Crystal  Symmetry  Case  Method  V/N [Å³ per atom]  experiment
LiMgPtSn  #216  -  GGA-PBEsol  16.5  volume 16.36 Å³/atom (diffraction)
Zr2RuVN4  P3m1  -  MACE-MPA-0 (machine-learned potential)  11.5  -
Ga5AlP4As2  P3m1  -1% uniaxial strain along [11-20]  HSE06  21.4  -
MnNb$_2$O$_6$ (manganese niobate)  #12  -  r²SCAN  12.7  MnNb2O6 (Pbcn): volume 11.73 Å³/atom (diffraction)
HgPbS$_2$  #115  -  r²SCAN  30.6  -
Au  Fm-3m  +3% uniaxial strain along [001]  r²SCAN  17.6  unstrained Au (Fm-3m): volume 16.88 Å³/atom (293 K, diffraction)
anatase-type SnO2  I41/amd  -  rigid-ion Morse (force field)  13.2  SnO2 (P42/mnm): volume 11.92 Å³/atom (diffraction)
AuInS2  P-4m2  -  LDA  22.9  -
chalcopyrite magnesium germanium phosphide  -  -  HSE06  22.0  -
Pb$_2$CdS$_2$Se  #164  P = 2 GPa  GGA-PBEsol  23.7  -
HgIn$_4$P$_4$S  #160  -  SevenNet-0+D3(BJ) (machine-learned potential)  25.6  -
Mg$_2$SnO$_4$ (magnesium orthostannate)  #164  -  r²SCAN  12.0  -